Computed values

| Crystal | Symmetry | System | experiment | Functional | Calculated E_g^dir [eV] |
|---|---|---|---|---|---|
| InLiZnS2 | I-4m2 | - | - | PBEsol | 1.378 |
| cubic ordered Mg₀.₇₅Cd₀.₂₅O | Pm-3m | under biaxial strain of +2% in the (110) plane | - | HSE06 | 4.388 |
| Sn2GeSeTe2 | P-3m1 | +1.6% biaxial strain in the (0001) plane, other dimensions held | - | BLYP | 0.443 |
| cubic ordered Sc₀.₇₅Al₀.₂₅N | P-43m | uniaxial [110] strain of +0.75% | - | B3LYP | 4.085 |
| cubic BaTiO3 | Pm-3m | -1.6% biaxial strain in the (001) plane | unstrained BaTiO3 (Pm-3m): band gap = 3.41 eV (thermal gap from high-temperature equilibrium conductivity (above 600 C), conductivity minimum vs PO2) | revPBE | 1.877 |
| trigonal Pb₂Si₃C₅ | P3m1 | - | - | HSE06 | 0.989 |
| trigonal ordered Ga₀.₇₅Al₀.₂₅N | P3m1 | - | Ga0.75Al0.25N (alloy, P63mc): band gap = 3.95 eV (film, 106 nm, 300 K, spectroscopic ellipsometry) | r2SCAN | 2.726 |
| ZrS₂ (zirconium sulfide) | - | 2D sheet, at the lattice parameters of ZrSe₂ | - | HSE06 | 2.654 |
| K2VNbO6 | Fm-3m | on the lattice of K2TaNbO6 | - | PBE | 0.477 |
| stishovite (SiO₂) | - | P = 5 GPa | SiO2 (P42/mnm) at ambient pressure: optical gap = 8.75 eV (single crystal, 290 K, optical absorption threshold) | PBE0 | 8.508 |
| Cs2LiLuCl6 | R-3m | +1.2% uniaxial strain along [11-20] | - | HSE06@PBE | 6.805 |
| trigonal Ge₂SbGaS₅ | P3m1 | - | - | LDA | 0.506 |
| Ge2SnTiO6 | Fm-3m | at 3 GPa | - | r2SCAN+SOC | 2.272 |
| orthorhombic Nb₂O₅ (niobium oxide) | Pbam | under biaxial strain of +0.75% in the (001) plane | unstrained Nb2O5 (orthorhombic T-phase, Pbam): band gap = 3.42 eV (powder, UV-vis spectroscopy) | PBE | 2.573 |
| monoclinic Al₂ScInN₄ (aluminum scandium indium nitride) | P2/m | uniaxial [001] strain of +0.8% | - | GW (G0W0 from PBEsol) | 3.283 |
| monoclinic Li₂SO₄ | - | uniaxial ε_[010] = -3%, ε_⊥ = 0 | - | HSE06@PBE | 8.112 |
| tetragonal NiO (nickel oxide) | P4₂/mmc | uniaxial [100] strain of +2% | unstrained NiO (R-3m): band gap = 4.0 eV (powder, O K-edge x-ray emission and absorption) | HSE06 | 2.273 |
| scheelite-type NaO4I | I41/a | at 6 GPa | - | LDA | 1.036 |
| wurtzite SnC | P6₃mc | - | - | GW (G0W0 from PBE) | 1.231 |
| wurtzite GaN | P6₃mc | uniaxial [1-100] strain of +2.4% | unstrained GaN (2H, P63mc): band gap = 3.44 eV (direct) | GW (G0W0 from PBEsol) | 2.922 |
| orthorhombic ordered InP₀.₇₅As₀.₂₅ | Amm2 | - | - | r2SCAN | 0.737 |
| ilmenite-type LiNbO3 | R-3 | - | LiNbO3 (R3c): smallest direct gap = 4.3 eV (single crystal, 298 K, direct transition) | GW (G0W0 from PBE) | 5.744 |
| orthorhombic ScTaO₄ (scandium tantalum oxide) | Cmmm | - | - | r2SCAN | 2.791 |
| rhombohedral CdSnO₃ (cadmium tin oxide) | R3c | - | CdSnO3 (Pnma): band gap = 3.0 eV (powder) | PBE | 0.829 |
| hexagonal Pb₃Si₃N₈ | P-6 | - | - | LAK | 0.523 |
| ZnSnI₄ (zinc tin iodide) | - | 2D sheet | - | PBE | 1.766 |
| monoclinic GeSi₂O₆ | C2 | uniaxial [100] strain of +3% | - | GW (G0W0 from PBE) | 7.820 |
| Mg2CaHgO4 | R3m | - | - | HSE06 | 2.688 |
| triclinic Na₅H₇Se₄O₁₈ | P-1 | under biaxial strain of +1.2% in the (010) plane | - | PBEsol | 3.338 |
| orthorhombic BaSrZr₂O₆ (barium strontium zirconium oxide) | Amm2 | under biaxial strain of +3% in the (100) plane, other dimensions fixed | - | HSE06@PBE | 5.615 |
| ZrPtS4 | P2/m | +4.5% shear strain between [010] and [001] | - | GW (G0W0 from LDA) | 1.377 |
| orthorhombic SeO₂ | Pmc2₁ | under biaxial strain of -1% in the (001) plane | - | HSE06@PBE | 5.392 |